Simulation summary

With SevenNet-l3i5 (machine-learned potential), we obtain for Co3Pt2Ni3 (space group P-4m2) a K0 of 226 GPa. Calculations on L12 MgAg3 with PET-OMat-S (machine-learned potential) yield a K0 of 75 GPa. With Stillinger-Weber (force field), we obtain for Zn6STe5 (space group Cm) a K0 of 67 GPa. Calculations on ordered Cd0.5Mg0.5Te (space group P3m1) with PW91 yield a K0 of 36 GPa. Calculations on B3 TiC with DFT (PBEsol) yield a K0 of 175 GPa. Experiment gives TiC (NaCl structure, Fm-3m) a bulk modulus of 242 GPa (from elastic constants). With PET-MAD-S 1.6 (machine-learned potential), we obtain for SiGe (space group R-3m) a K0 of 78 GPa. Calculations on ScGaAl2N4 (space group P-42m) with SevenNet-0+D3(BJ) (machine-learned potential) yield a K0 of 183 GPa. With SevenNet-l3i5 (machine-learned potential), we obtain for HfZrCN (space group P2/m) (P2/m order with 25% unlike pairs) a K0 of 233 GPa. Calculations on B1 GeC with CHGNet 0.3.0 (machine-learned potential) yield a K0 of 286 GPa. With SevenNet-l3i5 (machine-learned potential), we obtain for Fe2Ni (space group Cmcm) a K0 of 191 GPa. Experimentally, Fe2Ni (alloy, Fm-3m) has a bulk modulus of 101.6 GPa (298 K, adiabatic). Calculations on ScInO3 (space group R32) (R32 order with 88% unlike pairs) with DFT (PBEsol) yield a K0 of 176 GPa. With PET-MAD-S 1.6 (machine-learned potential), we obtain for Hf5ZrN6 (space group P2/m) a K0 of 225 GPa.